Computed values

When tetragonal CuPd2Hf (P4/mmm) is calculated with TM, the electronic density of states near the Fermi level (within about 0.2 eV) is 0.315 states/eV per atom and the mean Fermi velocity ⟨v_F⟩ is 6.176 10⁵ m/s.
When the (110) surface of Pb2CdSnTe4 (P4mm) (15.8 Å film) is calculated with PBEsol, the WF is 4.35 eV.
We ran SevenNet-l3i5 (machine-learned potential) on a neutral Te-site vacancy (site 3 of 4) in monoclinic SnGe5Te6 (Pm) (24-atom supercell, referenced to the pure elements) and found that its formation energy E_f is 1.34 eV.
We ran PBEsol on tetragonal Mn3MoCrV (I4/mmm) and found that its heat of formation is -0.04 eV per atom.
We ran HSE06 on tetragonal YSrSe2F(100) (P4/nmm) (8.1 Å slab) and found that its IP is 5.05 eV.
We ran HSE06 on tetragonal AlGaFe(100) (I4mm) (12.1 Å slab) and found that its calculated bandgap energy is 0.00 eV.
We ran r²SCAN on N substituting for Ge in GeSi11 (R3) (1 in 4) and found that its substitutional energy is 1.44 eV.
We ran PBEsol on monoclinic AuScBaSe3 (P21/m) and found that its heat of formation is -1.43 eV per atom.
We ran r²SCAN on monoclinic KCN(010) (Cc) (4.4 Å slab) (remark: doubtful: it includes the strain energy of another functional's geometry) and found that its surface energy σ is 0.20 J/m².
We ran PBEsol on a Zn-on-Mn substitution (site 3 of 3) in cubic Fe9Mn7 (Pm-3m) (substitution level 1/14) and found that its electronic density of states near the Fermi level (within about 0.4 eV) is 1.349 states/eV per atom, its spin polarisation in the vicinity of the Fermi level is 49.16 % and its maximum site-projected spin moment is 1.932 μB.
We ran PBEsol on orthorhombic Al7Au16Ge (Cmmm) (pair in the middle configuration) and found that its electronic density of states near the Fermi level (within about 0.4 eV) is 0.250 states/eV per atom and its energy change ΔE on forming the pair from isolated defects is -0.005 eV.
When monoclinic TbHO2 (P21/m) is calculated with GAM, the maximum site-projected spin moment is 5.722 μB. Experimentally, TbHO2 (P21/m) has an ordered moment of 8.02 μB (for Tb, 4.2 K, neutron powder diffraction).
We ran LDA on tetragonal Sn2IrRhCa(100) (P4/nmm) (4.4 Å slab) and found that its WF is 4.07 eV.
When RuNi4 (I4/m) is calculated with PBEsol (remark: without LO-TO splitting), the ω_max(Γ) is 271 1/cm.
When Sr3Ca3Sn10 (C2) is calculated with LAK (remark: doubtful: it includes the strain energy of another functional's geometry), the heat of formation is -0.40 eV per atom.
When orthorhombic Cd2OSe(110) (Cmc21) (3.6 Å slab) is calculated with HSEsol, the calculated bandgap energy is 2.92 eV.
When orthorhombic BaHOBr(010) (Pnma) (6.5 Å slab) is calculated with HLE17, the calculated bandgap energy is 5.41 eV.
We ran HSE06+D3(BJ) on a Cu-on-Be substitution in monoclinic Be2Cl3I (Cm) (substitution level 1/12) (remark: doubtful: it includes the strain energy of another functional's geometry) and found that its substitutional energy is 2.80 eV.
When a neutral Co-site vacancy in tetragonal CoCr2B2 (P4/mbm) (40-atom supercell) is calculated with PBEsol, the electronic density of states near the Fermi level (within about 0.4 eV) is 0.961 states/eV per atom, the spin polarisation in the vicinity of the Fermi level is -11.95 %, the net μ_spin per cell is 4.558 μB and the maximum site-projected spin moment is 0.404 μB.
When monoclinic CuV5 (P2/m) is calculated with vdW-DF2, the calculated bandgap energy is 0.00 eV.
When a neutral Ca antisite on the Pd site (site 2 of 4) in tetragonal Pd9MnCa2 (P4/mmm) (24-atom supercell, referenced to the pure elements) is calculated with SCAN+rVV10 (remark: doubtful: it includes the strain energy of another functional's geometry), the formation energy E_f is -0.50 eV.
When a (001)-oriented slab of CoTh (t ≈ 8 Å, outermost Co atoms replaced with Pt) is calculated with r²SCAN+rVV10, the electronic density of states near the Fermi level (within about 0.2 eV) is 0.684 states/eV per atom.
We ran PET-OMat-S (machine-learned potential) on hexagonal AlCuZr (P-62m) and found that its heat of formation is -0.42 eV per atom.
We ran rVV10 on a neutral As interstitial in AsS (P212121) (32-atom cell) and found that its maximum host-atom displacement is 1.222 angstrom.
We ran PBEsol on LiBaBiCl6 (P312) and found that its heat of formation is -1.73 eV per atom.
When orthorhombic SnVS4 (Imma) is calculated with r²SCAN, the magnetization M is 0.18 Bohr magnetons per atom.
When a Br-on-S substitution (site 1 of 3) in wurtzstannite SnZnCu2S4 (substitution level 1/16) is calculated with HISS, the calculated energy separation between the highest filled and lowest empty states is 0.823 eV, the net μ_spin per cell is 1 μB and the maximum site-projected spin moment is 0.187 μB.
We ran PBEsol on orthorhombic Ga5PAs4 (Imm2) and found that its v_L (polycrystal) is 5.097 km s⁻¹, its transverse acoustic velocity v_T in polycrystalline form is 2.976 km s⁻¹ and its θ_D^el is 350.1 K.
We ran SevenNet-0 (machine-learned potential) on a neutral Pd vacancy (site 5 of 5) in Sc3Pd12Sb (P4/mmm) (32-atom cell, from the pure elements) and found that its formation energy E_f is 1.10 eV.
We ran r²SCAN on a Cd-on-Zn substitution in triclinic Ga3InZn (P1) (substitution level 1/5) and found that its lattice parameter along the a axis is 4.123 angstrom, its b lattice parameter is 4.129 angstrom, its length of lattice vector c is 6.521 angstrom, its mean distance between the dopant and its 5 nearest neighbours is 2.772 angstrom and its volume change per atom is 2.111 %.
We ran EV93 on W3ReS2Se6 (Pm) and found that its electronic density of states near the Fermi level (within about 0.4 eV) is 0.207 states/eV per atom.
We ran HSE06+D3 on a 2D slab of monoclinic ZrSe2I2 (C2/m) (2L) and found that its cleavage energy E_cl is 0.16 J/m².